Simulation summary

AlZn2Pt [P63/mmc, no. 194] by GGA-PBEsol -> C33 189.1 GPa, C44 39.24 GPa, VRH Poisson's ratio 0.343, longitudinal wave velocity of the polycrystalline aggregate 4.574 km s⁻¹, polycrystalline shear wave velocity 2.237 km s⁻¹, θD^el 301.5 K
Si7C [P-4m2, no. 115], -0.5% equibiaxial strain in (001) by WC -> DOS near EF (about ±0.2 eV) 0.050 states/eV per atom
ReRb2CsO4 [I-4, no. 82], +2.4% biaxial (001) strain at constant perpendicular cell length by MACE-MPA-0+D3(BJ) (machine-learned potential) -> strain energy per atom 7.014 meV atom⁻¹, mean in-plane stress (negative in compression) 1.959 GPa
Li3Te2 [P4mm] by SCAN -> DOS near EF (about ±0.2 eV) 0.401 states/eV per atom
SnInIr2 [P4/mmm, no. 123] by HSE06 hybrid DFT -> bulk modulus B 205 GPa
Hg3Cd2STe4 [Cm, no. 8] by r2SCAN meta-GGA -> cell length a 23.68 Å, unit-cell parameter b 4.560 Å, unit-cell edge length c 6.402 Å, volumetric mass density 6.830 g/cm³, average nearest-neighbor distance ⟨dNN⟩ 2.723 Å, lattice angle β of the conventional cell 105.6 °
K2Rb3CsAs2 [P3m1, no. 156], -2% uniaxial strain parallel to [0001] by SevenNet-0 (machine-learned potential) -> V/N 43.1 Å³/atom
Sc8Si5C [I-4] by PET-OMat-S (machine-learned potential) (remark: doubtful: the cell and its end members may not have kept one structure) -> ΔE_mix vs. I-43d Sc4C3 and I-43d Sc4Si3 67.55 meV atom⁻¹
NbBiPb2O6 [R3, no. 146] by rVV10 -> harmonic mean of the directional hole effective masses 0.763 m_0, modulus of rigidity (Hill average) 18.79 GPa, E_Hill 52.23 GPa, C11 148.7 GPa, C12 116.4 GPa
GaAgSSe [I212121, no. 24], using the AgInSSe cell parameters by evGW0@PBEsol -> calculated E_gap 1.19 eV; vs lab value: GaAgSSe (alloy, I-42d): band gap 2.33 eV (nanostructure, UV-vis absorption edge extrapolation)
MgZnC2N4 [R-3m], 1 + 1 superlattice by TASK -> harmonic mean of the directional hole effective masses 1.278 m_0
Cu2MgSiSe4 [Pmn21, no. 31] by r2SCAN meta-GGA -> V/N 22.0 Å³/atom; vs lab value: volume 21.98 Å³/atom (293 K, diffraction)